formula	symmetry	case	functional	remark	result	measured
TiMoN	I4$_1$md	-	r²SCAN	without LO-TO splitting	top optical phonon 615 cm-1	-
wurtzite InN	P63mc	-	PBEsol on HSE06 bands+SOC	-	hole mobility at 300 K (in the basal plane) 56.79 cm²/(V s); hole mobility at 300 K (along c) 41.79 cm²/(V s); hole mobility at 300 K (in the strained plane, on average) 56.79 cm²/(V s); hole mobility at 300 K (normal to the strained plane) 41.79 cm²/(V s)	hole mobility 30 cm²/(V s) (wurtzite, 300 K)
Pt2Al3	P-3m1	+3% biaxial strain in the (0001) plane, other dimensions held	PBEsol	-	mean distance to the nearest neighbour 2.542 Å; shortest distance from Al to its first shell of neighbours 2.518 Å; longest distance from Al to its first shell of neighbours 3.093 Å	-
Al	-	P = 10 GPa	PBEsol	-	theoretical band gap 0.00 eV	Al (Fm-3m) at ambient pressure: band gap 0 eV (a metal, no gap)
alpha-alane (AlH$_3$)	-	P = 10 GPa	PBE	-	hole mass (harmonic mean over directions) 1.038 m_e	-
2H graphite (C)	-	-3% strain applied along the [11$\bar{2}$0] axis	rev-vdW-DF2	-	energy relative to the unstrained cell 26.42 meV/atom; uniaxial stress, positive in tension -32.87 GPa	-
HfNbSi	P3m1	-	PBEsol	-	density 8.956 g/cm³; mean distance to the nearest neighbour 2.557 Å; lattice constant a 3.385 Å; lattice constant c 5.596 Å; mean distance from the Nb site to its 3 nearest neighbours 2.507 Å	-
InGa$_2$AlAs$_4$	I$\bar{4}$2m	-	LDA	-	volume 23.5 Å³/atom	-
rock-salt ScP	-	-	PBE	-	volume 18.7 Å³/atom	volume 18.74 Å³/atom (diffraction)
In3GaSb4	P-43m	-	r²SCAN	doubtful: so small a gap may close between the k-points	theoretical band gap 0.02 eV	-
VMoCSi	P3m1	-	r²SCAN	-	resistivity from phonons at 300 K (in the basal plane) 67.88 μΩ cm; resistivity from phonons at 300 K (along c) 78.31 μΩ cm; electron-phonon coupling constant λ 0.823; electrons' mean free path at 300 K 1.759 nm	-
HfNb$_3$B$_8$	P6/mmm	-	PET-OMAD-S (machine-learned potential)	-	elastic constant C44 229.7 GPa; highest zone-centre vibration of the computed cell 772.2 cm⁻¹; energy of mixing from HfB2 and NbB2 in the P6/mmm structure -9.332 meV/atom; Poisson's ratio (Hill average) 0.199; longitudinal speed of sound in a polycrystal 7.931 km/s; transverse speed of sound in a polycrystal 4.863 km/s	-